DFT results

Within r²SCAN, ZrCuSi2 (P4/nmm, tetragonal) (remark: without LO-TO splitting) is found to have a top zone-centre optical mode of 359 1/cm.
Within LDA, YScTa2O8 (P2, monoclinic) is found to have an E_form of -3.6 eV/atom.
ZrSn3S4Se4 (P3m1) was studied in PET-MAD-S 1.6+D3(BJ) (machine-learned potential) (remark: without LO-TO splitting), where its top zone-centre optical mode equals 352 1/cm.
alpha-BiFeO3 (under uniaxial strain of +3% in the [0001] direction) was studied in r²SCAN (remark: not the ground state), where its mean atomic volume equals 13 Å³/atom. In the lab, unstrained BiFeO3 (R3c) shows a volume of 12.48 Å³/atom (diffraction).
rutile-type ZrO2 (P42/mnm, tetragonal) was studied in GGA-PBE, where its elastic modulus C33 equals 435.3 GPa and its elastic modulus C44 equals 92.45 GPa.
MgCd2ZnS4 (P3m1, trigonal) (P3m1 atomic arrangement with 10% mixed pairs) was studied in GGA-PBEsol, where its E_form equals -0.9 eV/atom.
MgCdZnO3 (Cm, monoclinic) was studied in GGA-PBEsol, where its mean atomic volume equals 13 Å³/atom.
Within SevenNet-l3i5+D3(BJ) (machine-learned potential), B4N3As (P-6m2, hexagonal) (remark: doubtful: it relaxed to a cell whose proportions differ from the given one's by over 8%) is found to have a mean atomic volume of 10 Å³/atom.
Within LDA (VWN), L10 FePt (P4/mmm, tetragonal) (+0.5% equibiaxial strain in (001)) is found to have a DOS within ~0.2 eV of E_F of 0.694 states/eV per atom, a Fermi-surface average of v_F of 4.832 10⁵ m/s, a degree of spin polarisation around E_F of -31.04 % and a highest spin moment of any atom of 2.829 μ_B. When FePt (P4/mmm) is measured, the ordered moment is 2.8 μB (for Fe, by neutron diffraction, on a bulk sample).
Within GGA-PBEsol, SrPdZnGe2 (I-4m2, tetragonal) (under uniaxial strain of +1.5% in the [100] direction) is found to have a mean atomic volume of 20 Å³/atom.
Within GGA-PBEsol, ZrPtGe (P4/nmm, tetragonal) is found to have a mean atomic volume of 21 Å³/atom. Measurements on ZrPtGe (Pnma) find a volume of 16.91 Å³/atom (295 K, diffraction).
ordered SnS0.5Se0.5 (P4/mmm, tetragonal) (under uniaxial strain of +1.6% in the [100] direction) was studied in SevenNet-0 (machine-learned potential), where its strain energy equals 0.749 meV per atom and its σ_uniaxial (tensile > 0) equals 0.577 GPa.